Compound; Symmetry; Case; Theory; Remark; Result; experiment
sinoite (Si₂N₂O); -; uniaxial strain ∥ [010]: +2.4%, transverse dimensions constant; DFT-PBE; without LO-TO splitting; ω_max(Γ) 1033 1/cm; -
delafossite CuRhO2; R-3m; -; DFT-PBEsol; -; volume 11.5 Å³ per atom; volume 11.71 Å³/atom (diffraction)